Computed values

According to r2SCAN+rVV10, Rb4MgO3 (P-1) has a crystallographic density D<sub>x</sub> of 3.90 g cm⁻³ and an E<sub>coh</sub> of 3.26 eV per atom.

According to r2SCAN+rVV10, Ca<sub>2</sub>C<sub>3</sub> (Pa-3, #205) has an area-averaged γ of the equilibrium crystal shape (ECS) of 0.93 J m-2, a percentage area of the main crystallographic form in the equilibrium habit of 93 %, a flatness of the Wulff polyhedron of 1, a particle elongation (Gibbs–Wulff construction) of 1, a degree of sphericity of the equilibrium crystal habit of 0.88 and a formation energy at a particle size of 5 nm of -0.130 eV per atom.

According to r2SCAN+rVV10, BaGeF<sub>6</sub> (R-3m, #166) has a formation enthalpy of -3.42 eV per atom.

At the hybrid DFT (HSE06) level, CaHf8Sn7S24 (Pm) shows a calculated energy band gap of 1.67 eV.

At the DFT (r2SCAN) level, the (331) surface of Ti2WNi (Fm-3m) (no spin) shows a work function of 4.22 eV.

At the hybrid DFT (HSE06) level, SrSnSi<sub>5</sub>N<sub>8</sub> (Pmn2<sub>1</sub>, #31) shows a calculated smallest direct gap of 3.51 eV and a crystallographic density D<sub>x</sub> of 4.18 g cm⁻³.

At the HSE06+D3 level, KMo<sub>2</sub>O<sub>4</sub>F<sub>5</sub> (P2<sub>1</sub>/m, #11) shows a formation enthalpy of -2.37 eV per atom.

According to HSEsol, monoclinic GeAs has a calculated energy band gap of 0.96 eV. Measurements on it find a band gap of 0.8 eV (monoclinic layered, single crystal, 77 K, scanning tunnelling spectroscopy).